Simulation summary

Within Stillinger-Weber (force field), Cd7S6Se (#160) (-1.5% biaxial strain parallel to (0001)) is found to have an atomic volume of 24.7 Å3/atom. GeSi2O6 (C222) (at 6 GPa) was studied in DFT (PBEsol), where its cell length a equals 5.067 angstrom, its unit cell dimension b equals 8.779 angstrom, its lattice parameter c equals 5.629 angstrom, its density equals 2.982 g/cm3, its nearest-neighbor distance averaged over all atoms equals 1.614 angstrom and its shortest bond length from Ge to its first coordination sphere equals 1.719 angstrom. rock-salt TiC (Fm-3m) (+3% biaxial strain in the (111) plane, other dimensions held) was studied in PET-OMat-S (machine-learned potential), where its energy relative to the unstrained structure equals 30.86 meV atom⁻¹ and its avg. in-plane stress (+ = tension) equals 15.49 GPa. Within PBE+D3(BJ), Pb2BrI3 (#156) is found to have an atomic volume of 40.3 Å3/atom. B3Sb2As (Imm2) (+0.75% biaxial strain in the (001) plane) was studied in DFT (PBEsol) (remark: without LO-TO splitting), where its top zone-centre optical mode equals 661 1/cm. WMoS2Se2 (#156) (+1.2% biaxial strain parallel to (0001)) was studied in SevenNet-l3i5+D3(BJ) (machine-learned potential), where its lowest Γ-point phonon frequency excluding acoustic modes (imaginary reported as negative) equals 17.10 1/cm. Cs2AgYI6 (#225) was studied in SevenNet-l3i5 (machine-learned potential), where its Voigt–Reuss–Hill shear modulus equals 5.68 GPa, its modulus of elasticity (Hill average) equals 15.38 GPa, its single-crystal elastic constant C11 equals 26.33 GPa, its single-crystal elastic constant C12 equals 13.33 GPa, its single-crystal elastic constant C44 equals 5.19 GPa and its isotropic Poisson ratio (VRH) equals 0.355. MgZn2O3 (#44) (applied [001]–[100] shear of +3.6%) was studied in DFT (PBE), where its energy relative to the unstrained structure equals 3.416 meV atom⁻¹ and its shearing stress (τ) equals 2.473 GPa. SnSiGe2 (#8) (Cm atomic arrangement with 44% mixed pairs) was studied in DFT (PBE), where its atomic volume equals 25.8 Å3/atom. In experiments on Zn2SnO4 (Fd-3m), the density is 6.393 g/cm³ (spinel, X-ray density) and a = 8.65 Å (H1_1 (spinel type), diffraction). normal spinel zinc orthostannate was studied in DFT (PBE), where its density equals 6.203 g/cm3, its nearest-neighbor distance averaged over all atoms equals 2.038 angstrom, its cell length a equals 8.756 angstrom and its mean distance between the zinc site and the 6 closest atoms equals 2.130 angstrom. Li7Mg (#187) (+1.6% biaxial strain parallel to (0001)) was studied in DFT (r2SCAN) (remark: doubtful: the k-mesh, or the interpolation on it, may be too coarse), where its energy relative to the unstrained structure equals 1.321 meV atom⁻¹ and its avg. in-plane stress (+ = tension) equals 0.510 GPa. Within HSE03, SrCd2PAs (P4mm) is found to have a calculated lowest direct bandgap of 1.276 eV. Cd2PCl (#160) (+0.8% biaxial strain parallel to (0001)) was studied in PET-OMat-S (machine-learned potential), where its energy relative to the unstrained structure equals 1.082 meV atom⁻¹ and its avg. in-plane stress (+ = tension) equals 0.717 GPa. Within PBE+D3, Sr6SiGeO2 (Pmma) (Pmma order with 33% unlike pairs) (remark: doubtful: it includes the strain energy of another functional's geometry) is found to have a ΔHf of -1.41 eV atom⁻¹. Within DFT (PBE), ZrTiCr2Fe2 (#38) (under biaxial strain of -3% in the (010) plane, other dimensions fixed) is found to have a nearest-neighbor distance averaged over all atoms of 2.452 angstrom, a shortest bond length from Cr to its first coordination sphere of 2.280 angstrom and a maximum first-shell bond length around chromium of 2.488 angstrom. Within DFT (PBEsol), MgTaNbO6 (#113) (-3% biaxial strain parallel to (100)) is found to have a calculated band-gap energy of 2.55 eV. Within hybrid DFT (HSE06), barium aluminum tantalate (#123) is found to have a calculated band-gap energy of 2.21 eV. Rb2ScAgCl6 (#123) was studied in DFT (PBE) (remark: doubtful), where its electron band mass equals 3.37 m₀. Within rev-vdW-DF2, Sn4AsF4Cl (#8) (+3% biaxial strain parallel to (010)) is found to have an atomic volume of 22.2 Å3/atom. In experiments on GeBi2Te4 (R-3m), the highest zone-centre phonon is 152 cm⁻¹ (single crystal, 300 K, Raman scattering). GeBi2Te4 (#119) was studied in PET-MAD-S 1.6 (machine-learned potential) (remark: without LO-TO splitting), where its top zone-centre optical mode equals 111 1/cm. VMn2Sn (Fm-3m) was studied in MACE-MPA-0 (machine-learned potential), where its speed of sound (longitudinal, polycrystalline) equals 4.872 km s⁻¹, its polycrystalline transverse sound velocity equals 2.638 km s⁻¹ and its Debye temperature from elastic constants equals 363.3 K. Within rSCAN, In2GaAlAs4 (R3m) (on the lattice of In2GaAlP4) is found to have a calculated band-gap energy of 0.75 eV. GeSi3 (#160) was studied in Tersoff (force field), where its lowest Γ-point phonon frequency excluding acoustic modes (imaginary reported as negative) equals 144.3 1/cm. Within GFN1-xTB (tight binding), Nb4S3Se5 (#156) is found to have a calculated band-gap energy of 0.00 eV. lithium chromium titanate (#74) (+0.8% biaxial strain parallel to (010)) was studied in rigid-ion Morse (force field), where its energy relative to the unstrained structure equals 1.187 meV atom⁻¹ and its avg. in-plane stress (+ = tension) equals 2.216 GPa. W2Se3Te (#31) was studied in DFT (LDA) (remark: doubtful), where its electron band mass equals 0.44 m₀. As measured, SnS2 (P-3m1) has a smallest direct gap of 2.88 eV (optical measurement). Within DFT (r2SCAN), tin disulfide (#122) is found to have a calculated lowest direct bandgap of 2.345 eV. Within DFT (PBEsol), Sn3S2Se (#164) is found to have an atomic volume of 24.4 Å3/atom. Within DFT (PBE), Ni3Pd (#59) (non-spin-polarized) is found to have a cell length a of 4.222 angstrom, a unit cell dimension b of 5.119 angstrom, a lattice parameter c of 4.461 angstrom, a density of 9.731 g/cm3 and a nearest-neighbor distance averaged over all atoms of 2.503 angstrom. Within DFT (PBE), SnTeSe (#8) is found to have an electronic DOS in a window of about ±0.4 eV centered on the Fermi energy of 0.392 states/eV per atom. Ba2ZrTiO6 (#123) (under biaxial strain of +1.5% in the (001) plane, other dimensions fixed) was studied in DFT (PBE), where its nearest-neighbor distance averaged over all atoms equals 2.224 angstrom, its shortest bond length from Ba to its first coordination sphere equals 2.944 angstrom and its maximum first-shell bond length around barium equals 2.952 angstrom. In the lab, BaYCo4O7 (P63mc) shows a volume of 13.54 Å³/atom (diffraction). Within PBE+U, Y-114 (#36) is found to have an atomic volume of 14.0 Å3/atom.